Calculated properties

compound; space group; case; experimental value; method; mean atomic volume [Å3/atom]
Hf2ZrSe3Te3; Cm; +1% uniaxial strain along [010]; -; PBE+D3(BJ); 27
Li2SbNbO6; P4/m; -; -; SevenNet-l3i5 (machine-learned potential); 12
Hf3Nb2N5; R-3m; -; -; r2SCAN; 11
Hf2NbVN4; C2/m; -0.8% uniaxial strain along [010]; -; SevenNet-l3i5 (machine-learned potential); 11
Zn7S3Se2Te2; Imm2; -; -; PBE; 24
NbSiC2; P3m1; -; -; PBEsol; 12
SnCrO5; I4mm; at 1.5 GPa; -; PET-OMat-S (machine-learned potential); 17
Cs2Ge2Br3I3; Pmmm; at 0.5 GPa; -; PBE; 39
α-molybdenum diboride; -; -; volume 8.27 Å³/atom (diffraction); revTPSS; 9
TaGeSi; P3212; -1% biaxial strain in the (11-20) plane; -; PBE; 15
gadolinium oxytelluride; I4/mmm; -; volume 19.67 Å³/atom (diffraction); PBEsol; 19
Ba3Ti2PbO9; Amm2; at 4 GPa; -; PBE; 14
beta-tin nitride; P63/m; -; -; LDA; 16
Mg2Zn2STe3; Pmm2; -; -; PET-OMat-S (machine-learned potential); 29
ZrSiC2; P3m1; P3m1 order with 25% unlike pairs; -; PBEsol; 13
GeSi2O6; C2; +0.5% uniaxial strain along [010]; -; PBE; 14
Pr2V3Cu9P7; Pm; -; -; PBE; 14
ordered In0.5Ga0.5Te; I222; -; -; MACE-MPA-0 (machine-learned potential); 31
ordered Mg0.25Cd0.75O; P3m1; -; -; PET-OMAD-S (machine-learned potential); 15
PbC7; P-6m2; -; -; PBE+D3(BJ); 13
hcp Ru; P63/mmc; at 2.5 GPa; Ru (P63/mmc) at ambient pressure: volume 13.55 Å³/atom (diffraction); GFN1-xTB (tight binding); 14
WMo3; C2/m; -1% biaxial strain in the (010) plane; -; EAM (force field); 16
w-boron nitride; P63mc; -1.5% biaxial strain in the (0001) plane; unstrained BN (F-43m): volume 5.91 Å³/atom (diffraction); PET-MAD-S 1.6 (machine-learned potential); 6
tellurium; Pm-3m; -; Te (P3121): volume 33.99 Å³/atom (diffraction); PBE+D3; 32
ordered AlP0.5Sb0.5; R3m; at 2 GPa; -; PET-OMat-S (machine-learned potential); 24
ordered Hf0.75Zr0.25O2; Pmm2; -; -; PBE; 11
In2Ga3AlN6; Cm; +0.75% biaxial strain in the (100) plane; -; PBEsol; 13
ScSbSe3; R3m; at 8 GPa; -; r2SCAN; 22
BaPbTi2O6; P4/mmm; -1.5% biaxial strain in the (001) plane; -; SevenNet-0 (machine-learned potential); 13
GeSi2N4; Pm; -; -; PET-OMAD-S (machine-learned potential); 11
FeNiB; Fmmm; +1.5% uniaxial strain along [001]; -; PBEsol; 9
Fe3O5; Amm2; -; -; PBE; 11